First-principles data

GdGa$_{2}$ [No. 191], uniaxially strained by +2% along [1-100] / DFT-PBEsol / cell parameter a 4.248 Å / length of lattice vector c 4.037 Å / mass density 7.901 g/cm³ / mean nearest-neighbour distance 2.672 Å / shortest Ga–neighbor distance in the first coordination shell 2.432 Å / distance from Ga to its farthest first-shell neighbor 2.452 Å [measured: unstrained GdGa2 (P6/mmm): a = 4.223, c = 4.137 Å (diffraction)]
LaSb [No. 123] / DFT-r2SCAN / cell parameter a 4.192 Å / length of lattice vector c 3.471 Å / mass density 7.095 g/cm³ / mean nearest-neighbour distance 3.435 Å
Ge$_{2}$H$_{6}$O$_{2}$S [No. 63], uniaxially strained by -0.75% along [010] / HSE06+D3 / cell parameter a 7.836 Å / lattice constant b 9.436 Å / length of lattice vector c 8.569 Å / mass density 2.258 g/cm³ / mean nearest-neighbour distance 1.499 Å / shortest Ge–neighbor distance in the first coordination shell 1.515 Å
LaAgSeSO8 [P3m1] / DFT-HSE06 / cell parameter a 5.375 Å / length of lattice vector c 7.676 Å / mass density 4.200 g/cm³ / mean nearest-neighbour distance 1.711 Å / shortest S–neighbor distance in the first coordination shell 1.468 Å / distance from S to its farthest first-shell neighbor 1.475 Å
TiNb$_{2}$MoS$_{8}$ [No. 44], at a pressure of 0.5 GPa / r2SCAN+D3(BJ) / cell parameter a 3.270 Å / lattice constant b 24.05 Å / length of lattice vector c 5.724 Å / mass density 4.324 g/cm³ / mean nearest-neighbour distance 2.434 Å / shortest Nb–neighbor distance in the first coordination shell 2.456 Å
BiO$_{2}$ [No. 15] / DFT-r2SCAN / cell parameter a 12.42 Å / lattice constant b 5.182 Å / length of lattice vector c 5.603 Å / mass density 9.328 g/cm³ / mean nearest-neighbour distance 2.114 Å / conventional unit cell angle β 107.9 ° [measured: a = 12.367, b = 5.118, c = 5.567 Å (powder diffraction, on the paper's own axes)]
3R-TaS2 [R3m], +0.5% uniaxial strain along [1-100] / r2SCAN+D3(BJ) / cell parameter a 3.332 Å / length of lattice vector c 18.30 Å / mass density 6.961 g/cm³ / mean nearest-neighbour distance 2.466 Å / shortest S–neighbor distance in the first coordination shell 2.465 Å / distance from S to its farthest first-shell neighbor 2.473 Å [measured: unstrained TaS2 (3R, R3m): a = 3.32, c = 17.9 Å; unstrained TaS2 (hexagonal): density = 6.86 g/cm³ (298 K)]
inverse trirutile Cr$_{2}$TeO$_{6}$, spin polarization neglected / DFT-r2SCAN / cell parameter a 4.524 Å / length of lattice vector c 9.149 Å / mass density 5.810 g/cm³ / mean nearest-neighbour distance 1.916 Å [measured: Cr2TeO6 (P42/mnm): a = 4.546, c = 9.014 Å (diffraction)]